Computed values

formula & space group & case & experiment & functional & remark & result \\
\hline
triclinic AuCuInGaTe3Se & P1 & - & - & PET-OMat-S (machine-learned potential) & - & K_0 45 GPa \\
rhombohedral HfMoWC2 & R3m & lattice fixed to that of HfTiWC2 & - & DFT (r2SCAN) & - & ρλ figure of merit for c-axis transport 7.962 10⁻¹⁶ Ω m² \\
B2 ScIr & Pm-3m & - & volume = 16.48 Å³/atom (diffraction) & DFT (r2SCAN) & - & average volume per atom 16.7 Å³ per atom \\
trigonal Sc2AlN3 & P-3m1 & - & - & AK13 & - & theoretical bandgap 1.08 eV \\
HgZn3Se2Te2 & Pm & - & - & AM05 & - & heat of formation -0.36 eV atom⁻¹ \\
rhombohedral RbNaCdSnCl6 & R3 & - & - & DFT-PBEsol & - & average volume per atom 28.2 Å³ per atom \\
KH2PO3S & Cm & - & a = 6.549, b = 6.317, c = 5.894 Å (293 K, X-ray diffraction, on the paper's own axes) & hybrid DFT (HSE06) & - & lattice constant a 6.601 Å; lattice constant b 6.313 Å; c lattice constant 6.018 Å; mass per unit volume 2.137 g/cm³; average nearest-neighbor distance ⟨d_NN⟩ 1.494 Å; angle β between the conventional lattice vectors a and c 109.5 ° \\
tetragonal NiAu4Cd & P4/mmm & - & - & hybrid DFT (HSE06) & without LO-TO splitting & highest optical phonon frequency at Γ 200 cm^-1 \\
AgLiCu2Br4 & I222 & on the lattice of KLiCu2Br4 & - & HSEsol & without LO-TO splitting & highest optical phonon frequency at Γ 268 cm^-1 \\
orthorhombic CsRb2KH4 & Cmmm & - & - & AM05 & - & effective mass of electrons 0.50 m₀ \\
orthorhombic iron dicarbide (FeC2) & Pmmn & - & - & PET-OMat-S (machine-learned potential) & - & average volume per atom 7.6 Å³ per atom \\
tetragonal SrLiO2 & P4/mmm & - & - & hybrid DFT (HSE06) & - & theoretical bandgap 0.00 eV \\
tetragonal TiTaZn2 & P4/mmm & - & - & hybrid DFT (HSE06) & - & average volume per atom 15.8 Å³ per atom \\
ilmenite-type ZnSiO3 & R-3 & - & ZnSiO3 (amorphous): refractive index = 1.65 (at 589 nm) & r²SCAN+D3(BJ)-ATM & - & mean high-frequency relative permittivity 3.539; zero-frequency electronic refractive index (directional average) 1.881; linear birefringence (e-ray index minus o-ray index) 0.025 \\
rhombohedral barium titanate & - & uniaxial strain ∥ [11-20]: +1.5% & unstrained BaTiO3 (R3m): highest zone-centre phonon = 522 cm⁻¹ (single crystal, Raman scattering) & DFT (r2SCAN) & without LO-TO splitting & highest optical phonon frequency at Γ 550 cm^-1 \\
monoclinic SrGa4Se7 & C2/c & - & - & DFT (r2SCAN) & - & effective mass of electrons 0.23 m₀ \\